DFT results

| formula | symmetry | system | expt. | method | remark | result |
|---|---|---|---|---|---|---|
| monoclinic CCoFe$_{2}$Ga | P2/m, #10 | point defect S$_\text{C}$, 1 in every 6 substituted | - | r²SCAN | - | substitutional energy 0.4 eV |
| ThSi2-type Si$_{2}$Y | I4$_{1}$/amd, #141 | point defect Ta$_\text{Y}$, 1 in every 10 substituted | - | r²SCAN | - | average DOS within approximately ±0.4 eV of the Fermi level 0.416 states/eV per atom |
| orthorhombic Ge$_{2}$Ir$_{3}$Mn$_{3}$SiZr$_{3}$ | Imm2, #44 | - | - | r²SCAN | - | hole effective mass (harmonic mean over directions) 0.338 mₑ; excess enthalpy over a mechanical mixture of F-43m ZrMnIrGe and F-43m ZrMnIrSi -0.888 meV per atom |
| CaPd2GeSi | I4mm | - | - | GGA-PBEsol | - | average DOS within approximately ±0.2 eV of the Fermi level 0.519 states/eV per atom; VRH shear modulus G 36.29 GPa; Hill Young's modulus E$_{H}$ 97.85 GPa; single-crystal elastic constant C11 153.9 GPa; single-crystal elastic constant C12 62.10 GPa; single-crystal elastic constant C13 93.85 GPa |
| orthorhombic Ag$_{4}$Al$_{3}$La$_{2}$Zn | C222, #21 | point defect Ge$_\text{Al}$ (4-fold site), 1 in every 9 substituted | - | optB88-vdW | doubtful: it includes the strain energy of another functional's geometry | substitutional energy -0.1 eV |
| trigonal BaIrO$_{6}$Sc | P312, #149 | neutral point defect Sc$_\text{i}$, relative to the pure elements, supercell of 27 atoms | - | GGA-PBEsol | - | defect formation enthalpy ΔH$_{f}$ -7.9 eV |
| WTi2SnS8 | C2/m | neutral Ti vacancy, 36-atom cell | - | GGA-PBEsol | - | average DOS within approximately ±0.4 eV of the Fermi level 0.379 states/eV per atom |
| rhombohedral BaF$_{6}$V | R-3, #148 | (11-20)-oriented surface, 3.7 Å thick layer | - | WC | - | largest local spin magnetic moment μ$_{spin}$ 0.928 Bohr magnetons |
| Ni7Ge2Si | I4/mmm | (100) surface, 5.4 Å film | - | HISS | doubtful: it includes the strain energy of another functional's geometry | surface formation energy 1.7 J m⁻² |
| trigonal CdPb$_{2}$Se$_{2}$Te | P-3m1, #164 | - | - | MACE-MPA-0 (machine-learned potential) | - | single-crystal elastic constant C44 21.37 GPa; Poisson's ratio ν$_{H}$ in the Hill approximation 0.350; longitudinal sound speed in the polycrystalline material 2.948 km/s; speed of sound (shear waves, polycrystal) 1.415 km/s; Debye temperature from elastic constants 153.5 K |
| CrSbS3 | Pnma | - | ordered moment 2.37 μB (for Cr, neutron powder diffraction) | HSE | - | largest local spin magnetic moment μ$_{spin}$ 2.976 Bohr magnetons |
| SrV4O10 | P-1 | - | - | r2SCAN+D3(BJ)-ATM | - | largest local spin magnetic moment μ$_{spin}$ 0.611 Bohr magnetons |
| orthorhombic BiO$_{4}$Ta | Pnc2, #30 | neutral point defect Bi$_\text{Ta}$, relative to the pure elements, supercell of 24 atoms | - | SevenNet-0+D3(BJ) (machine-learned potential) | - | defect formation enthalpy ΔH$_{f}$ 7.1 eV |
| cubic N$_{2}$Zn$_{3}$ | Ia-3, #206 | point defect In$_\text{Zn}$, 1 in every 24 substituted | - | AM05 | doubtful: it includes the strain energy of another functional's geometry | substitutional energy 1.4 eV |
| tetragonal MgNiSi | P4/nmm, #129 | neutral point defect Mg$_\text{i}$, supercell of 48 atoms | - | optB86b-vdW | doubtful: a label or description may not fit the structure that was computed | average DOS within approximately ±0.4 eV of the Fermi level 0.482 states/eV per atom |
| Hf2RuRh | P4/mmm | - | - | r²SCAN | - | average DOS within approximately ±0.2 eV of the Fermi level 0.616 states/eV per atom; average band velocity magnitude at E$_{F}$ 4.485 10⁵ m/s |
| cubic IrTiZn$_{2}$ | F-43m, #216 | - | - | optPBE-vdW | doubtful: it includes the strain energy of another functional's geometry | formation energy -0.4 eV atom⁻¹ |
| rhombohedral GePd$_{3}$Sr$_{2}$ | R-3m, #166 | neutral point defect Va$_\text{Sr}$, supercell of 24 atoms | - | r²SCAN | - | average DOS within approximately ±0.4 eV of the Fermi level 0.332 states/eV per atom |
| triclinic As$_{2}$PS$_{3}$Y$_{6}$ | P-1, #2 | neutral point defect Va$_\text{Y}$ (next to 3 As and 3 S), supercell of 36 atoms | - | r2SCAN+SOC | - | average DOS within approximately ±0.4 eV of the Fermi level 0.257 states/eV per atom |
| orthorhombic Ba$_{2}$HfOS$_{3}$ | Immm, #71 | (010)-oriented surface, 12.4 Å thick layer | - | HSE | - | surface formation energy 0.7 J m⁻² |
| rhombohedral Sc$_{2}$Te$_{3}$ | R-3, #148 | - | - | EV93 | - | computed E$_{gap}$ 0.5 eV |
| trigonal Co$_{3}$HfZr$_{2}$ | P-3m1, #164 | - | - | SevenNet-l3i5 (machine-learned potential) | - | formation energy -0.3 eV atom⁻¹ |
| Zr2CoNiSb2 | Fdd2 | - | - | PBEsol+DMFT | - | largest persistent d-electron local moment in the paramagnet 0.097 Bohr magnetons; largest instantaneous d-shell magnetic moment 1.357 Bohr magnetons |
| orthorhombic CaS$_{5}$Sn$_{2}$ | Pmmn, #59 | neutral point defect Va$_\text{Ca}$, supercell of 32 atoms | - | TM | - | computed maximum gap around the Fermi energy 0.483 eV; computed energy of the lowest unoccupied state relative to the highest occupied state 0.483 eV |
| tetragonal Cu$_{3}$Sn | I4/mmm, #139 | (100)-oriented surface, 9.6 Å thick layer | - | r2SCAN+SOC | - | surface formation energy 1.1 J m⁻² |
| monoclinic As$_{3}$In$_{5}$Sb$_{2}$ | C2/m, #12 | neutral point defect Va$_\text{Sb}$, supercell of 30 atoms | - | r²SCAN | - | average DOS within approximately ±0.4 eV of the Fermi level 0.405 states/eV per atom |
| monoclinic CaF$_{5}$Mn | C2/c, #15 | - | - | r2SCAN+rVV10 | not the ground state | largest local spin magnetic moment μ$_{spin}$ 3.404 Bohr magnetons |
| CaMg5Cu2 | Immm | - | - | r²SCAN | - | unit-cell parameter a 4.100 Å; unit-cell edge length b 8.202 Å; unit-cell edge length c 10.24 Å; ρ 2.785 g/cc; average distance from each atom to its closest neighbor 2.741 Å; shortest interatomic distance 2.658 Å |
| Fe$_{2}$RhZr$_{3}$ | - | film, in (110) orientation,, parent-cubic {110} orientation, thickness of about 9 Å, with replacement of the outermost iron by cobalt | - | HSE12 | - | average DOS within approximately ±0.2 eV of the Fermi level 0.346 states/eV per atom; spin polarization near the Fermi level -5.97 %; largest local spin magnetic moment μ$_{spin}$ 2.205 Bohr magnetons |
| AlInO$_{3}$ | - | film, in (100) orientation,, film thickness ~10 Å, plane indexed on the ordered lattice, Se replacing the outermost O atoms | - | HISS | - | ionization potential (IP) 6.7 eV |
| Ta3W2Mo2 | P-1 | (100) surface, 8.1 Å film | - | EAM (force field) | - | surface formation energy 2.7 J m⁻² |
| ReVW2S8 | Pmm2, #25 | - | - | r2SCAN+D3(BJ) | - | unit-cell parameter a 3.140 Å; unit-cell edge length b 12.33 Å; unit-cell edge length c 5.447 Å |